{"compound": "SnGeSe4", "space_group": "C2/m", "system": "+0.75% biaxial strain in the (100) plane", "method": "PET-OMAD-S+D3(BJ) (machine-learned potential)", "remark": "doubtful: it relaxed to a cell whose proportions differ from the given one's by over 8%; without LO-TO splitting", "ω_max(Γ) [1/cm]": 247}
{"compound": "Mo1 Rh2", "space_group": "Immm", "method": "DFT (PBEsol)", "bulk modulus K [GPa]": 297}
{"compound": "Pt1 Se1 Sn1", "space_group": "Pca21", "method": "PET-MAD-S 1.6 (machine-learned potential)", "bulk modulus K [GPa]": 107}
{"compound": "CoSi (cobalt monosilicide)", "space_group": "C2/m", "method": "r2SCAN meta-GGA", "bulk modulus K [GPa]": 237, "measured": "CoSi (P213): bulk modulus 207 GPa"}